crystal; symmetry; theory; result; expt.
ordered Zr0.5Ti0.5O2; P21212; HSE; "calculated smallest valence-to-conduction band separation at the same k-point 4.35 eV; calculated energy gap including spin-orbit interaction 4.34 eV"; Zr0.5Ti0.5O2 (alloy, Pbcn): band gap 3.65 eV (diffuse reflectance at room temperature)
Bi3O7Sc; C2221; GW (G₀W₀@HSE06); "calculated smallest valence-to-conduction band separation at the same k-point 0.45 eV; quasiparticle weight at the valence band maximum 0.66; Z factor at the conduction band edge 0.67"; -